DFT results

Within r2SCAN meta-GGA, a neutral Al-site vacancy (V_{Al}) in tungsten aluminum nitride (W₂AlN) in No. 194 (32-site supercell) is found to have a density of states within about 0.4 eV of the Fermi level of 0.480 states/eV per atom.
Ca₄Ti₂SiGeO₁₂ in No. 139 was studied in GGA-PBEsol, where its volume equals 10.6 Å³ per atom.
A slab cut parallel to the (001) plane of titanium oxide (TiO₂) (~14 Å thick, outermost O replaced by S) was studied in DFT-LDA, where its ionization potential equals 7.34 eV.
The (110) surface of SiSe2 in I-42d (6.3 Å film) was studied in WC, where its ionization potential equals 6.07 eV.
Within PET-OMat-S (machine-learned potential), the (101̄0) surface of Ti₄Al₂CN in No. 164 (5.2-Å-thick slab) is found to have a surface energy of 2.27 J/m².
As measured, In (I4/mmm) has a mean surface energy of 0.63 J/m² (generally measured just below the melting point). Within DFT-LDA, the (111) surface of In in Im-3m (8.8 Å film) (remark: doubtful: it includes the strain energy of another functional's geometry) is found to have a surface energy of 0.53 J/m².
Experimentally, Cs2SiF6 (Fm-3m) has a volume of 19.52 Å³/atom (diffraction). Within SevenNet-l3i5 (machine-learned potential), Cs2SiF6 in Fm-3m is found to have a volume of 20.7 Å³ per atom.
As measured, the (111) surface of Pd (Fm-3m) has a work function of 5.67 eV ((111) face, from a review of measurements). Within RPBE, the (111) surface of fcc Pd (17.9-Å-thick slab) is found to have a work function of 5.07 eV.
As measured, bulk PtSi (B31, Pnma) has a band gap of 0 eV (a metal, no gap). Within r2SCAN meta-GGA, the (010) surface of orthorhombic PtSi (9.0-Å-thick slab) is found to have a computed band gap of 0.00 eV.
Within PET-OMat-S+D3(BJ) (machine-learned potential), indium gallium selenide (InGaSe₂) in No. 12 is found to have a bulk modulus of 25 GPa.
Within r2SCAN+D3(BJ), a sheet of GaS in P-6m2 (4 layers) is found to have an electron affinity of 3.93 eV.
The (101̄0) surface of greenockite (CdS) (3.6-Å-thick slab) was studied in r2SCAN+D4, where its surface energy equals 0.43 J/m².
Within HSE06 hybrid DFT, a freestanding sheet of W₂MoTe₃Se₃ is found to have a computed band gap of 1.77 eV.
Measurements on bulk BAs (F-43m) find a smallest direct gap of 4.12 eV (298 K, ellipsometry). Within PBE+D3(BJ), the (110) surface of cubic BAs in No. 216 (20.4-Å-thick slab) is found to have a computed smallest direct gap of 1.572 eV.
A Pb atom occupying a Cu lattice site (Pb_{Cu}) in potassium copper antimonide (K₅CuSb₂) in No. 166 (+1.2% biaxial strain in the (0001) plane (indexed on the ordered cell), 25% Pb doping) was studied in HSE03, where its net spin moment of the cell equals 1 μB and its largest spin moment on one atom equals 0.191 μB.
A vanadium atom occupying a Zr lattice site (8-fold site) in Zr₃GeO₈ in No. 121 (substituted fraction x = 1/6) was studied in GGA-PBEsol (remark: doubtful), where its net spin moment of the cell equals 1 μB.